First-principles data

We ran PBE+D3(BJ) on Ti2N2IBr (Pmm2) and found that its lowest optical phonon at the zone centre (negative if imaginary) is 48.23 cm⁻¹. We ran PW91 on CoAgZn<sub>2</sub> intermetallic (No. 123) (-0.5% (001) biaxial strain) and found that its lowest optical phonon at the zone centre (negative if imaginary) is 89.69 cm⁻¹. When Tl<sub>4</sub>V<sub>2</sub>O<sub>7</sub> (thallium pyrovanadate) (No. 164) is calculated with DFT-r2SCAN, the energy of formation is -1.87 eV/atom. When wurtzite gallium(III) phosphide (No. 186) (-1.5% (0001) biaxial strain) is calculated with HSE06@PBE, the theoretical smallest direct gap is 2.315 eV. Measurements on GaP (P63mc) find a band gap of 2.19 eV (nanostructure, film, 10 K, photoluminescence excitation). We ran EAM (force field) on FeCo2Ni (P4/mmm) and found that its bulk modulus is 161 GPa. When RhNbO4 (I41md) is calculated with HSE06@PBE, the theoretical band gap is 2.57 eV. When ordered FeS<sub>0.25</sub>Te<sub>0.75</sub> (No. 107) is calculated with PBE+D3(BJ), the lattice constant a is 5.028 Å, the lattice constant c is 12.21 Å, the density is 6.867 g/cm³, the mean distance to the nearest neighbour is 2.366 Å, the shortest distance from Te to its first shell of neighbours is 2.558 Å and the longest distance from Te to its first shell of neighbours is 2.561 Å. When ordered MoS<sub>1.5</sub>Te<sub>0.5</sub> (No. 44) is calculated with SevenNet-0+D3(BJ) (machine-learned potential), the volume is 19.5 Å³/atom.